DFT results

Within PBEsol+D3(BJ), Li2CdSnS4 (I-42m, tetragonal) is found to have a computed energy gap of 1.91 eV. Experiment gives Li2CdSnS4 (orthorhombic, Pmn21) a band gap of 3.26 eV. Within DFT (LDA), Si3C2 (I-4m2, tetragonal) is found to have a computed energy gap of 0.00 eV. Within revPBE0, Al6Se5S (P3m1, trigonal) (P = 2 GPa) is found to have a computed energy gap of 2.45 eV. Within DFT-r2SCAN, K2Pt4SeS5 (Cm) (on the lattice of Rb2Pt4SeS5) is found to have a computed energy gap of 1.37 eV. Mo4Mn5CrNi2 (C2/m, monoclinic) was studied in DFT-HSE06, where its computed energy gap equals 0.00 eV. Within DFT-PBEsol, Ca2TeF2 (P-3m1, trigonal) (biaxial ε_∥ = -0.5%, (11-20) plane) is found to have a computed energy gap of 1.44 eV. Within DFT-HSE06, Ga3Cd2 (R-3m, rhombohedral) is found to have a computed energy gap of 0.00 eV. ordered CuGa0.5Al0.5O2 (P-3m1, trigonal) (+1.6% equibiaxial strain in (0001), other strain components zero) was studied in DFT-PBEsol, where its computed energy gap equals 1.25 eV. Experimentally, unstrained CuGa0.5Al0.5O2 (alloy, R-3m) has a band gap of 2.84 eV (optical absorption). Within DFT-PBEsol, Sr2PtCoSi2 (P-4m2, tetragonal) is found to have a computed energy gap of 0.00 eV. CO2 (P42/mnm, tetragonal) (P = 2 GPa) was studied in B3LYP, where its computed energy gap equals 8.75 eV. Tl2AuI3Br2 (P-1, triclinic) was studied in GW (G₀W₀@r2SCAN), where its computed energy gap equals 1.05 eV. Within r2SCAN+D3(BJ), Mo3S3Se2Te (Cm, monoclinic) is found to have a computed energy gap of 0.93 eV. HfSn2GeO8 (Cmmm, orthorhombic) was studied in DD-PBE0, where its computed energy gap equals 4.04 eV. Within DFT-HSE06, BaFeSeO6 (P312) is found to have a computed energy gap of 3.04 eV. Within DFT-HSE06, CmPt2 (Fd-3m, cubic) (P = 12 GPa) is found to have a computed energy gap of 0.00 eV. Sr2ZrPbO6 (Pmma, orthorhombic) was studied in DFT-HSE06, where its computed energy gap equals 3.34 eV. MnCuZn6 (P4/mmm, tetragonal) (biaxial ε_∥ = +1%, (001) plane) was studied in PBEsol+DMFT, where its computed energy gap equals 0.00 eV. Within DFT-PBEsol, ordered NaZnAs0.5P0.5 (P-4m2, tetragonal) is found to have a computed energy gap of 0.23 eV. ordered TaPtAl0.5In0.5 (P-4m2, tetragonal) was studied in DFT-HSE06, where its computed energy gap equals 1.36 eV. CsTaI3 (P63/mmc) was studied in DFT-HSE06, where its computed energy gap equals 0.00 eV. Within LAK, PdCoIn4 (P4/mmm, tetragonal) is found to have a computed energy gap of 0.00 eV. Pd3Ag2 (P4/mmm, tetragonal) (biaxial ε_∥ = -1%, (001) plane) was studied in DFT-HSE06, where its computed energy gap equals 0.00 eV. ordered Si0.5Sn0.5 (P3m1, trigonal) (biaxial ε_∥ = -0.75%, (0001) plane) was studied in DFT-HSE06, where its computed energy gap equals 1.05 eV. Na6Si2O7 (P2/c) (on the lattice of Ag6Si2O7) was studied in evGW0@r2SCAN, where its computed energy gap equals 6.20 eV.